DFT results

formula & space group & system & theory & remark & calculated minimum vertical band gap [eV] & measured \\
\hline
monoclinic SrPSe3 & P21/c & +1.5% biaxial strain in the (001) plane & WC & - & 2.146 & - \\
rhombohedral GaS & R3m & +1.2% uniaxial strain along [0001] & PBE0@PBE & - & 3.258 & unstrained GaS (phase not stated): smallest direct gap 3.05 eV (single crystal, 77 K) \\
orthorhombic Li12Au4SO11 & Amm2 & - & r²SCAN & - & 1.976 & - \\
orthorhombic B4NAs3 & Pmm2 & - & B3LYP & - & 1.676 & - \\
tetragonal InTe & I4/mcm & - & r²SCAN & - & 0.246 & band gap 0.4 eV (tetragonal TlSe-type, 77 K, scanning tunnelling spectroscopy) \\
wurtzite SnC & P63mc & - & GGA-PBE & - & 0.797 & - \\
orthorhombic NaZnF3 & Pnma & - & HSE06@PBE & - & 6.376 & - \\
NaBS2 & R3m & - & HSE06@PBE & - & 1.499 & - \\
Pb2ZrSnO6 & Amm2 & - & HSE06@PBE & - & 3.385 & - \\
zincblende MgSe & F-43m & - & PBE0 & - & 4.202 & band gap 4.05 eV (zinc blende, 300 K) \\
hexagonal MoSSe & P63mc & - & GFN1-xTB (tight binding) & doubtful: it relaxed to a cell whose proportions differ from the given one's by over 8% & 1.271 & - \\
monoclinic HfSnSi2O8 & P2 & -1% biaxial strain in the (010) plane & PBE0@PBE & - & 5.915 & - \\
monoclinic ordered ZnS0.75Te0.25 & Cm & - & PBE0@PBE & - & 2.604 & - \\
tetragonal InGaO3 & I4/mcm & at 6 GPa & PBE+D3(BJ) & - & 0.484 & InGaO3 (β-Ga2O3 type, C2/m) at ambient pressure: band gap 3.3 eV (approximate) \\
SnBiSbTe4 & - & two-dimensional (2D) nanosheet & HSE06@PBE & - & 1.051 & - \\
orthorhombic CaI2 & Pnnm & - & PBEsol0 & - & 5.191 & - \\
trigonal CaZrO3 & P3m1 & +2% biaxial strain in the (0001) plane & GW (G₀W₀@PBE) & - & 5.400 & - \\
SnPtS2Se2 & - & sheet & DFT-LDA & - & 1.422 & - \\
tetragonal ordered In0.5Al0.5P & P-4m2 & +1% uniaxial strain along [110] & GGA-PBE & - & 1.536 & In0.5Al0.5P (alloy, F-43m): smallest direct gap 2.69 eV (film, 5 K) \\
trigonal GeBi2Sb2S7 & P3m1 & - & HSE06@PBE & - & 0.892 & - \\
trigonal Cd3Zn3S5Te & P3m1 & - & HSE & - & 0.452 & - \\
Ge3Si3N8 & C2 & +4.5% shear strain between [010] and [001] & HSE06@PBE & - & 4.624 & - \\
cubic InP & F-43m & -2% biaxial strain in the (001) plane & GW (G₀W₀@LDA) & - & 1.035 & unstrained InP (sphalerite, F-43m): band gap 1.3 eV \\
beta-Zr2N2S & - & +2.25% shear strain between [1-100] and [11-20] & HSE06@PBE & - & 2.804 & - \\
tetragonal ZrOS & P4/nmm & -1.2% biaxial strain in the (110) plane & HSE & - & 1.644 & - \\
rhombohedral ordered RuGe0.75Si0.25 & R3 & +1% biaxial strain in the (11-20) plane & GGA-PBE & doubtful: the gap is so narrow that the bands may be crossed or inverted & 0.228 & - \\
rhombohedral Li2CuAlAs2 & R3m & at 10 GPa & LAK & doubtful: the gap is so narrow that the bands may be crossed or inverted & 1.016 & - \\
trigonal ordered In0.5Ga0.25Al0.25N & P3m1 & -0.8% biaxial strain in the (0001) plane & HSE06@PBE & - & 1.492 & - \\
orthorhombic Ba2SrTi3O9 & Cmmm & at 20 GPa & GGA-PBEsol & - & 1.982 & - \\
Cd2HgZn2S5 & Cm & +1% uniaxial strain along [010] & PW91 & - & 1.062 & - \\
trigonal ordered CdSe0.25Te0.75 & P3m1 & -1% biaxial strain in the (0001) plane & GGA-PBEsol & - & 0.291 & - \\
rhombohedral GaAlO3 & R3c & -0.5% biaxial strain in the (0001) plane & HSE06@PBE & - & 6.149 & GaAlO3 (alloy, R-3c): band gap 6.45 eV (film, XPS energy-loss onset) \\